Computed values

Task: estimate the r²SCAN result for tetragonal Na₄RuO₄ in I4/m (remark: the magnetic order is undecided).
Answer: net moment 0.00 μB per atom

Task: estimate the r²SCAN result for orthorhombic MnOs in Pmma.
Answer: largest atomic moment 3.22 μB, magnetisation 0.00 T, size of the spin polarisation at Fermi level 0.00 % and lead of parallel spins over the best other order -15 meV per magnetic atom

Task: estimate the r²SCAN result for tetragonal YPd₂O₄ in I4₁/a.
Answer: calculated band gap 0.00 eV

Q: What does PBEsol+DMFT at 600 K give for orthorhombic Rb₂Mn₃S₄ in Ibam (double counting: following, bands: pbesol, kelvin: 600)?
A: The magnetic ions' share of the states at the poorer edge of the gap by DMFT, taken as 0 if there is no gap or a wide band sets it is 39 %.

Task: estimate the HSE06 result for triclinic Ga₄Sn₃O₁₂ in P-1.
Answer: calculated band gap 3.47 eV

Task: estimate the r²SCAN result for Ti2Sn3O10 in Cmm2.
Answer: shear modulus 105 GPa and Young's modulus 271 GPa

Q: What does HSE06 give for MgAl2S4 in I-4?
A: The calculated band gap is 4.41 eV.
Experiment gives MgAl2S4 (Pnma) a band gap of 4.33 eV (single crystal, 13 K, optical absorption).

Q: What does r2SCAN+U give for cubic SrCu₃Hf₄O₁₂ in Im-3?
A: The shear modulus is 105 GPa and the Young's modulus is 270 GPa.

Q: What does HSE06 give for rocksalt lead polonide?
A: The calculated least direct gap is 0.70 eV.

Task: estimate the r2SCAN+rVV10 result for Cd5OS4 in P21.
Answer: net moment 0.00 μB per atom

Task: estimate the r²SCAN result for tetragonal SrCaF₄ in I4₁/amd.
Answer: volume 14.8 Å³ per atom

Q: What does r²SCAN give for the (100) surface of GdTiO3 in Pnma?
A: The surface energy is 1.33 J/m².